Calculated properties

formula	space group	theory	magnetization M [Bohr magnetons per atom]	experiment
Al2MoF9	P-3m1	r²SCAN+U	0.00	-
PtBe2	P6222	r2SCAN	0.00	-
Mn2Mg12GeO16	I4/mmm	r²SCAN+U	0.00	-
AgCl5	R3m	PBE	0.00	-
AlCu2BSe4	I-4	r2SCAN	0.00	-
CoNaGeO4	Imma	r2SCAN	0.00	-
FeOCl·H2O	P21	PBE	0.00	-
IrLaH6	R-3m	r2SCAN	0.00	-
ZnCuK2Sb2	P-6m2	r²SCAN+rVV10	0.00	-
Ti2Tl2O7	C2	HSE06	0.00	-
MnCoSb	Fm-3m	r2SCAN	1.22	saturation moment per atom 1.333 μB (magnetization)
LiB	P-42m	r2SCAN	0.00	-